Simulation summary

Crystal; Space group; Case; measured; Functional; Remark; Result
chromium(III) nitride (11-20) surface; P-6m2; 4.0 Å thin film; -; GGA-PBEsol; doubtful; work function 4.4 eV
ordered Hf0.5Ti0.5O2; I41/a; -; HfTiO4 (orthorhombic alpha-PbO2 type, disordered, Pbcn): formation enthalpy = -2034 kJ/mol (powder, 298 K, oxide-melt solution calorimetry with tabulated oxide enthalpies); SevenNet-0 (machine-learned potential); -; formation energy -3.3 eV/atom
ScB7N8; Cm; neutral vacant nitrogen site (Va_N) (site 7 of 8), 48 atoms per supercell; -; PBE+D2; -; largest spin moment on one atom 0.045 μB
Sr2FeO3Cl; P4/nmm; -; a = 3.924, c = 14.298 Å (diffraction); GGA-PBEsol; -; "lattice constant a 3.879 Å; lattice constant c 14.29 Å"
β-MoSi2; P6222; (11-20) surface, 6.1 Å film; -; PET-OMAD-S (machine-learned potential); -; surface energy 2.4 J/m2
beta-Cu2HgI4; I-42m; (101) surface, 16.7 Å film; -; SevenNet-0 (machine-learned potential); -; surface energy 0.1 J/m2
Co4Pt3Cu5; Pmm2; -; -; r²SCAN; doubtful: it includes the strain energy of another functional's geometry; formation energy 0.0 eV/atom
FeNi6Sb; P4/mmm; neutral vacant iron site (Va_Fe), 32 atoms per supercell; -; GGA-PBEsol; -; "mean outward shift of the defect site's first shell of neighbours -0.022 Å; largest shift of a host atom 0.059 Å"
dicesium trisulfide; Cc; phosphorus at the sulfur position (P_S) (4-fold site), on 1 of 18 sublattice sites; -; GGA-PBEsol; -; "lattice constant a 7.618 Å; lattice constant b 10.94 Å; lattice constant c 7.994 Å; mean distance from the doped site to its 2 nearest neighbours 2.084 Å; change in volume per atom 0.557 %"
Nb4CN3; Pm-3m; -; -; GGA-PBE; -; volume 11 Å³/atom
NbMoSe4; P-6m2; -; -; PBE+D3(BJ); -; "lattice constant a 3.349 Å; lattice constant c 12.61 Å"
ordered Sn0.5Ge0.5 (0 1 0) surface; Imm2; d_slab = 6.6 Å, hydrogen termination; -; GGA-PBE; -; "distance between the film's outermost nuclei other than H 4.399 Å; shortest distance between two atoms other than H 2.471 Å"
SnGeCSi5; Amm2; -; -; GGA-PBEsol; -; volume 18 Å³/atom
InGaAl2N4; Cm; neutral Al-on-Ga antisite, 32-atom cell, from the pure elements; -; SevenNet-l3i5 (machine-learned potential); -; formation energy -1.9 eV
PbSnTe2; P4/mmm; -; -; GGA-PBEsol; -; "lattice constant a 4.505 Å; lattice constant c 6.371 Å"
niobium monophosphide; I41md; hafnium at the niobium position (Hf_Nb), on 1 of 18 sublattice sites; -; AM05; -; computed gap between filled and empty levels 0.000 eV
dicesium tin hexaiodide (1 1 1) surface; Fm-3m; 7.0 Å thin film; -; r²SCAN; -; electron affinity 5.1 eV
caesium; -; (110) film, around 8 angstroms thick, outermost cesium swapped out for barium; -; r²SCAN+D3(BJ); -; work function 2.4 eV
gallium monoarsenide (1 1 0) surface; -; 14.1 Å thin film; surface energy = 0.76 J/m² (single crystal, (110) face, double cantilever beam); RPBE; doubtful: it includes the strain energy of another functional's geometry; surface energy 0.4 J/m2
In6P5As; C222; neutral hydrogen at an interstitial site (H_i), 24-atom host supercell, chemical potentials taken from the elemental phases; -; PET-OMat-S (machine-learned potential); -; formation energy 0.9 eV
SiGe5N8; Pm; neutral N vacancy (site 5 of 8), 28-atom cell; -; PBE+D3; doubtful; "net spin moment of the cell 0.371 μB; largest spin moment on one atom 0.098 μB"
HfSnS3Se; P3m1; neutral vacant sulfur site (Va_S) (site 1 of 3), 24-atom host supercell, chemical potentials taken from the elemental phases; -; r²SCAN+D3(BJ); -; formation energy 2.1 eV
ordered Sn0.5Si2Ge1.5C (0 1 0) surface; Cm; 5.5 Å thin film; -; GGA-PBE; -; work function 4.8 eV
ordered Mg0.5Cd0.5Te; P-4m2; neutral tellurium self-interstitial (Te_i), 32-atom host supercell, chemical potentials taken from the elemental phases; -; GGA-PBEsol; -; formation energy 1.4 eV